DFT results

When ScIrGa2 (space group P21/m) is calculated with DFT-PBEsol, the Debye temperature Θ<sub>D</sub> from the average sound velocity is 252.5 K. We ran DFT-HSE06 on the tetragonal WFe<sub>5</sub>Al<sub>4</sub> (101) surface (space group P4/mmm) (5.6-Å-thick slab) and found that its total magnetic moment per atom is 0.8 Bohr magnetons per atom. When the orthorhombic ZrCuGaSe<sub>3</sub> (110) surface (space group Cmcm) (10.8-Å-thick slab) is calculated with HSE12s, the calculated lowest direct bandgap is 1.356 eV. We ran optB88-vdW on Bi2SiO5 (space group Cmc21) (remark: doubtful) and found that its m<sub>e</sub>* is 0.47 m₀. When a neutral Ni vacancy defect (next to 4 Al, 4 Cu and 6 Ni) in tetragonal Ni<sub>3</sub>CuAl<sub>2</sub> (space group P4/mmm) (pure-element reservoirs, 24-atom supercell) is calculated with DFT-PBEsol, the energy of formation is 1.2 eV. We ran DFT-HSE06 on Cu4MnSe4 (space group I-42m) and found that its maximum atom-resolved spin moment is 4.119 μ_B. We ran r2SCAN+D3(BJ)-ATM on the (10-10) surface of La3BiSe2 (space group P-3m1) (15.2 Å film) and found that its E<sub>surf</sub> is 1.1 J/m2. We ran DFT-HSE06 on a (11-20) film of PdNi (about 8 Å thick, with Fe for the outermost Pd) and found that its calculated energy gap is 0.0 eV. We ran r2SCAN+D3(BJ)-ATM on P replacing O (site 5 of 8) in monoclinic BaHf<sub>2</sub>O<sub>5</sub> (space group C2/m) (site fraction 1/30) and found that its total spin moment per cell is 1 μ_B and its maximum atom-resolved spin moment is 0.501 μ_B. When Ni replacing Co in tetragonal YCo<sub>2</sub>SiP (space group I4mm) (site fraction 1/10) is calculated with DFT-PBEsol, the substitution energy is 0.1 eV. We ran PET-OMat-S (machine-learned potential) on the tetragonal CoPdNi<sub>2</sub> (110) surface (space group P4/mmm) (3.6-Å-thick slab) and found that its E<sub>surf</sub> is 2.0 J/m2. When P substituting for Cu in Cu2O (space group Pn-3m) (1 in 32) is calculated with PBEsol+SOC (remark: doubtful: the moment doesn't fit the electron count, so bands are partly filled on this k-mesh), the total spin moment per cell is 1.404 μ_B, the maximum atom-resolved spin moment is 0.262 μ_B and the maximum absolute m<sub>orb</sub> over all atomic sites is 0.013 μ_B. We ran DFT-PBEsol on the trigonal LaAu<sub>2</sub>ZnAl<sub>2</sub> (11-20) surface (space group P-3m1) (6.6-Å-thick slab) and found that its vacuum work function is 4.1 eV. When rhombohedral BaGdO<sub>3</sub> (space group R-3c) is calculated with DFT-HSE06 (remark: doubtful: it includes the strain energy of another functional's geometry), the E<sub>form</sub> is -2.6 eV/atom. When a neutral Xe interstitial defect in rhombohedral Sr<sub>3</sub>Bi<sub>2</sub> (space group R-3c) (30-atom supercell) is calculated with DSH, the calculated largest spacing between adjacent energy levels near the Fermi level is 1.016 eV and the calculated energy separation between the highest filled and lowest empty states is 1.016 eV. We ran HLE16 on O replacing F (next to 1 Co and 2 Mg) in orthorhombic MgCoF<sub>4</sub> (space group Cmmm) (6.25% O-doped, +1% (001) epitaxial strain ({001} in tetragonal indexing)) and found that its total spin moment per cell is 13 μ_B and its maximum atom-resolved spin moment is 2.832 μ_B. We ran r2SCAN+SOC on the hexagonal Zr<sub>3</sub>PtCu<sub>2</sub>Al<sub>3</sub> (10-10) surface (space group P-62m) (5.7-Å-thick slab) and found that its vacuum work function is 3.3 eV. We ran WC on the tetragonal Y<sub>3</sub>Zn<sub>2</sub>Ga (110) surface (space group P4/mmm) (7.5-Å-thick slab) and found that its N(E) within ~0.2 eV of E<sub>F</sub> is 0.828 states/eV per atom. When a neutral Ga vacancy defect in triclinic InGaB<sub>2</sub>As<sub>4</sub> (space group P1) (pure-element reservoirs, 32-atom supercell) is calculated with SevenNet-l3i5 (machine-learned potential), the energy of formation is 0.7 eV. We ran DFT (LDA) on a two-dimensional structure of orthorhombic InPbClI<sub>2</sub> (space group Cmcm) (1-layer) and found that its ionization potential (IP) is 5.7 eV. We ran HSE12s on the tetragonal Na<sub>2</sub>Fe<sub>2</sub>OSe<sub>2</sub> (100) surface (space group I4/mmm) (6.0-Å-thick slab) (remark: doubtful) and found that its vacuum work function is 3.6 eV. We ran rev-vdW-DF2 on a two-dimensional structure of trigonal PdSeS (space group P3m1) (3-layer) and found that its calculated energy gap is 0.0 eV. As measured, bulk PdSeS (alloy, Pbca) has a band gap of 0.65 eV. When In replacing vanadium in monoclinic LaVO<sub>4</sub> (site fraction 1/4) is calculated with DFT-PBEsol, the total spin moment per cell is 2 μ_B and the maximum atom-resolved spin moment is 0.774 μ_B. When Hf replacing Bi (site 2 of 2) in tetragonal Bi<sub>2</sub>O<sub>2</sub>ClBr (space group P4mm) (site fraction 1/8) is calculated with r2SCAN+D3(BJ), the lattice constant a is 3.905 Å, the lattice parameter c is 7.721 Å, the mean dopant-site bond length (CN = 4) is 2.077 Å and the change in cell volume per atom is -0.605 %. When the beta-TaNO (100) surface (space group P2<sub>1</sub>/c) (4.9-Å-thick slab) is calculated with HSEsol, the E<sub>vac</sub> − E<sub>CBM</sub> is 5.3 eV. We ran DFT-PBEsol on In substituting for Pd in PdSe2 (space group Pbca) (1 in 8) and found that its lattice constant a is 6.218 Å, its b-axis lattice constant is 6.215 Å, its lattice parameter c is 6.217 Å, its mean dopant-site bond length (CN = 6) is 2.769 Å and its change in cell volume per atom is 3.804 %. We ran DFT (LDA) on monoclinic Au<sub>8</sub>Ga<sub>2</sub>Sb (space group C2/m) (remark: doubtful: the k-mesh, or the interpolation on it, may be too coarse) and found that its N(E) within ~0.4 eV of E<sub>F</sub> is 0.304 states/eV per atom. We ran DFT (LDA) on the monoclinic BaAgF<sub>6</sub> (010) surface (space group C2/m) (3.8-Å-thick slab) and found that its N(E) within ~0.2 eV of E<sub>F</sub> is 0.249 states/eV per atom. We ran PBEsol+DMFT on Zn replacing Cu in orthorhombic Ba<sub>3</sub>Cu<sub>2</sub>Fe<sub>2</sub>O<sub>5</sub>Se<sub>2</sub> (space group Fmmm) (site fraction 1/4) (remark: not the ground state) and found that its maximum long-time d-shell magnetic moment in the paramagnetic phase is 4.700 μ_B and its maximum instantaneous local moment of a d shell is 4.728 μ_B. We ran DFT-HSE06 on a neutral Te antisite on the Co site (next to 2 Br and 4 Te) in orthorhombic Co<sub>2</sub>Te<sub>2</sub>ClBr (space group Pmm2) (24-atom supercell) (remark: doubtful) and found that its N(E) within ~0.4 eV of E<sub>F</sub> is 0.184 states/eV per atom and its total spin moment per cell is 1.991 μ_B. When Hf4PdPtNi2Si4 (space group Pm) is calculated with r2SCAN-L, the m<sub>e</sub>* is 0.86 m₀. We ran DFT-r2SCAN on Sn substituting for Sb in LiCa3SbO6 (space group R-3c) (1 in 4) (remark: doubtful) and found that its substitution energy is 2.2 eV.